Q: What does optB86b-vdW give for a neutral K-on-In antisite (site 2 of 2) in CsKIn2I4 (P2/m) (32-atom cell, from the pure elements) (remark: doubtful: it includes the strain energy of another functional's geometry)?
A: The formation energy is -2.2 eV.

Task: estimate the PBEsol result for the neutral Vac(Pd) defect (next to 3 Ca, 5 Pd and 3 Sb) in trigonal Ca2Pd9Sb4 (P-3m1) (45-atom supercell, referenced to the pure elements).
Answer: formation energy 0.0 eV

Task: estimate the r2SCAN result for a (110) film of Ca5Zn4Ge (about 10 Å thick (on the ordered crystal's own axes), with Sr for the outermost Ca).
Answer: computed band gap 0.0 eV

Q: What does r2SCAN give for Ir3Rh2Cu2 (Imm2)?
A: The computed band gap is 0.0 eV.

Q: What does SevenNet-l3i5 (machine-learned potential) give for tetragonal Zr8Bi (I4/mmm) (remark: without LO-TO splitting)?
A: The highest zone-center phonon frequency is 178 cm⁻¹.

Task: estimate the PBEsol result for the Cd(Sn) defect in trigonal NiAuSnSb (P3m1) (sublattice concentration 1/9).
Answer: density of states within about 0.4 eV of the Fermi level 0.458 states/eV per atom

Q: What does HSE06 give for a (100) slab of tetragonal IrPt8 (I4/mmm) (d_slab = 8.3 Å) (remark: doubtful: it includes the strain energy of another functional's geometry)?
A: The surface energy is 2.1 J/m².

Task: estimate the HSE06+D3 result for a two-dimensional structure of monoclinic InGa5TeSe5 (Cm) (layer count 2).
Answer: mean distance to the nearest neighbour 2.486 Å, height between the outermost atoms 13.56 Å and mean spacing of the layers 8.427 Å

Task: estimate the DD-PBE0 result for rhombohedral MgCd5S6 (R3).
Answer: computed widest gap near the Fermi level 2.828 eV and computed gap between filled and empty levels 2.828 eV

Q: What does r2SCAN give for a (001) slab of orthorhombic thallium triiodide (Pnma) (d_slab = 9.6 Å)?
A: The surface energy is 0.1 J/m².

Task: estimate the HSE06 result for Ga substituting for As in Ag3AsO4 (P-43n) (1 in 4).
Answer: density of states within about 0.4 eV of the Fermi level 0.350 states/eV per atom

Q: What does HSE12s give for the neutral Vac(O) defect (site 2 of 2) in rhombohedral Ba2RuAlO6 (R-3m) (calculated in a cell of 40 atoms) (remark: not the ground state; doubtful)?
A: The computed widest gap near the Fermi level is 0.408 eV.

Task: estimate the r2SCAN result for the (101) surface of Hf4MoGe3 (I4/mcm) (9.3 Å film).
Answer: work function 3.8 eV

Task: estimate the LDA result for orthorhombic Sc6FeCoAg4 (Amm2) (remark: doubtful: it includes the strain energy of another functional's geometry).
Answer: formation energy -0.3 eV per atom

Task: estimate the HSE06 result for a (100) slab of monoclinic Tl5BiTe4 (C2/m) (d_slab = 9.6 Å).
Answer: computed band gap 0.9 eV

Task: estimate the HSE06 result for the Ti(Sc) defect (next to 6 S) in cubic Sc4SeS3 (Pm-3m) (sublattice concentration 1/16).
Answer: density of states within about 0.4 eV of the Fermi level 0.439 states/eV per atom

Q: What does r2SCAN give for a neutral N interstitial in Ba3CaIr2O9 (P-3m1) (30-atom cell)?
A: The largest shift of a host atom is 0.834 Å.

Q: What does r2SCAN+SOC give for YPd2Si (Pnma)?
A: The density of states within about 0.4 eV of the Fermi level is 0.380 states/eV per atom.

Task: estimate the PET-OMAD-S (machine-learned potential) result for a (010) slab of orthorhombic Ti6TaIn5 (Cmmm) (d_slab = 13.1 Å).
Answer: surface energy 1.2 J/m²

Task: estimate the r2SCAN+rVV10 result for a (001) slab of monoclinic Y4RhNi (C2/c) (d_slab = 10.1 Å).
Answer: surface energy 1.2 J/m²

As measured, AgGaS2 (Pna21) has a band gap of 2.7 eV (nanostructure, 295 K, optical absorption).
Task: estimate the HSE06 result for a (010) slab of orthorhombic silver gallium sulfide (d_slab = 4.0 Å).
Answer: computed smallest direct gap 3.556 eV

Q: What does MS-PBEl give for CrPt5 (Cm) (remark: doubtful: it includes the strain energy of another functional's geometry)?
A: The formation energy is -0.1 eV per atom.

Task: estimate the PBEsol result for BaMnRhAs2 (I-4m2).
Answer: density 7.254 g/cm³, mean distance to the nearest neighbour 2.611 Å and mean distance from As to its 4 nearest neighbours 2.425 Å

Task: estimate the HSEsol result for a (110) film of La3CuO6 (about 10 Å thick (on the ordered crystal's own axes), with Se for the outermost O).
Answer: electron affinity 5.1 eV